Calculated properties

With TASK, we obtain for CdZn<sub>4</sub>SeTe<sub>4</sub> in R3m a directional harmonic mean hole mass ⟨1/m<sub>h</sub>*⟩⁻¹ of 0.367 m₀.

Calculations on Al6WO12 in R-3 with AM05 (remark: doubtful) yield a directional harmonic mean hole mass ⟨1/m<sub>h</sub>*⟩⁻¹ of 0.995 m₀.

With r2SCAN meta-GGA, we obtain for Y<sub>3</sub>AlGeO<sub>8</sub> in Cm a mass density of 4.858 g cm⁻³, a ⟨d<sub>NN</sub>⟩ of 1.982 Å, a lattice parameter a of 12.82 Å, a cell length b of 3.192 Å, a c-axis lattice parameter of 10.12 Å and a cell angle beta (conventional cell) of 125.3 °.

Calculations on Mg<sub>4</sub>Mn<sub>4</sub>Sn<sub>3</sub>Ge in I4mm with PET-OMat-S (machine-learned potential) yield a V/N of 19.1 Å³/atom.

Calculations on HfZrO<sub>4</sub> (hafnium zirconate) in Pc (+1% biaxial strain in the (001) plane) with DSH+SOC yield a calculated E<sub>g</sub>^dir of 6.839 eV.

With PET-OMat-S (machine-learned potential), we obtain for α-tungstia in P4/nmm a V/N of 14.3 Å³/atom. As measured, it has a volume of 13.83 Å³/atom (diffraction).

With SevenNet-0 (machine-learned potential), we obtain for RbReCl<sub>6</sub> in R-3 (+0.5% biaxial strain in the (10-10) plane) an elastic strain energy of 0.057 meV per atom and an average in-plane stress (σ<sub>xx</sub> + σ<sub>yy</sub>)/2 (tensile > 0) of 0.059 GPa.

With OFR2, we obtain for CdScAu<sub>2</sub>Si<sub>2</sub> in P-6m2 a formation energy per atom of -0.43 eV/atom.

With DFT (PBEsol), we obtain for V<sub>5</sub>Mo<sub>2</sub> in I4/mmm a density of states within about 0.2 eV of the Fermi energy of 1.210 states/eV per atom, a modulus of rigidity (Hill average) of 54.28 GPa, a VRH-averaged elastic modulus E of 150.5 GPa, an elastic stiffness constant C<sub>11</sub> of 359.6 GPa, an elastic stiffness constant C<sub>12</sub> of 139.0 GPa and an elastic stiffness constant C<sub>13</sub> of 163.6 GPa.

With SevenNet-0 (machine-learned potential), we obtain for Zr<sub>2</sub>CuZn in P4/mmm (remark: doubtful: it relaxed to a cell whose proportions differ from the given one's by over 8%) a compression modulus of 114 GPa.

With HSE06 hybrid DFT, we obtain for CsIS<sub>3</sub> in R3m a calculated electronic band gap of 1.93 eV.

With r2SCAN meta-GGA, we obtain for In<sub>5</sub>P<sub>2</sub>As<sub>3</sub> in I-4m2 a compression modulus of 62 GPa.